When AlN (F-43m) is measured, the highest zone-centre phonon is 646 cm⁻¹ (film, infrared spectroscopic ellipsometry). According to DFT (PBEsol), wurtzite AlN (P6_3mc) (remark: without LO-TO splitting) has a highest Γ-point phonon frequency of 715 cm-1.
At the DFT (PBE) level, Pb2BiTaO6 (P4/mmm) (at 9 GPa) shows a V/N of 14.6 Å³ per atom.
According to PBE0@PBE, NaPF6 (R-3) (on the lattice of NaAsF6) has a calculated minimum direct band gap of 10.45 eV.
At the DFT-LDA level, SnSiNSb (P3m1) (at 6 GPa) shows a near-Fermi-level density of states (DOS, window half-width ≈ 0.2 eV) of 0.214 states/eV per atom and an avg. Fermi velocity vF of 5.404 10⁵ m/s.
When Bi2Se3 (R-3m) is measured, the band gap is 0.27 eV (tetradymite, 298 K). According to DFT-LDA, rhombohedral Bi2Se3 (R-3m) (remark: doubtful: the gap is so narrow that the bands may be crossed or inverted) has a calculated bandgap of 0.04 eV.
According to rigid-ion Morse (force field), ordered Sn0.25Ge0.75O2 (Cmmm) (-3% uniaxial strain along [001]) has an elastic strain energy of 13.19 meV/atom and a uniaxial stress (tension positive) of -14.38 GPa.
Experiment gives GaSe (P63/mmc) a volume of 24.24 Å³/atom (diffraction). At the SevenNet-0+D3(BJ) (machine-learned potential) level, gamma-GaSe shows a V/N of 24.8 Å³ per atom.
At the r²SCAN+D3(BJ) level, InGa2N3 (I-4m2) shows a me* of 0.12 m0.
According to DFT (PBE), MnRuAs (P-62m) (-3% biaxial strain in the (0001) plane) (remark: doubtful) has an elastic strain energy of 24.69 meV/atom.
According to DFT (PBEsol), Cs3TaNb2O9 (Cmmm) has a density ρ of 7.312 g/cm³, a mean nearest-neighbor separation of 2.218 Å, a length of lattice vector a of 5.796 Å, a unit-cell edge length b of 17.39 Å, a c lattice constant of 4.098 Å and a mean Cs-site bond distance (CN = 12) of 2.898 Å.
According to r2SCAN meta-GGA, Ru5Pt3 (P-6m2) has a near-Fermi-level density of states (DOS, window half-width ≈ 0.2 eV) of 1.080 states/eV per atom.
According to DFT-LDA, SnPb5C4Ge2 (P3m1) has a near-Fermi-level density of states (DOS, window half-width ≈ 0.4 eV) of 0.193 states/eV per atom.
At the SevenNet-0 (machine-learned potential) level, CuSbZr2O6 (P4/mmm) shows a V/N of 13.9 Å³ per atom.
At the DFT (PBEsol) level, CsKHfF6 (P3m1) (-1.2% biaxial strain in the (0001) plane) shows a calculated minimum direct band gap of 7.328 eV.
According to HSE06@PBE, Mg8S3Se3Te2 (P3m1) has a calculated minimum direct band gap of 2.278 eV.
In the lab, unstrained AlP (F-43m) shows a smallest direct gap of 3.6 eV (298 K, at zone centre). At the HSE06@PBE level, AlP (F-43m) (on the lattice of AlAs) shows a calculated minimum direct band gap of 3.135 eV.